Computed values

compound, space group, case, method, remark, result, expt.
Sc4ZnN3, P63/mmc, "Y substituting for Sc (6-fold site), 4.17% Y", DFT (r2SCAN), -, density of states within about 0.4 eV of the Fermi level 0.369 states/eV per atom, -
BiScS₂, C2/c, "(010) face, 5.5 Å film", r2SCAN+SOC, doubtful: it includes the strain energy of another functional's geometry, surface energy 0.61 J/m², -
Sc₄CSn₂, I4/mmm, -, DFT (PBEsol), without LO-TO splitting, top optical phonon 567 cm⁻¹, -
TlCs₂Cl₅, I4mm, -, hybrid DFT (HSE06), -, volume 38.8 Å³ per atom, TlCs2Cl5 (Pnma): volume 32.49 Å³/atom (diffraction)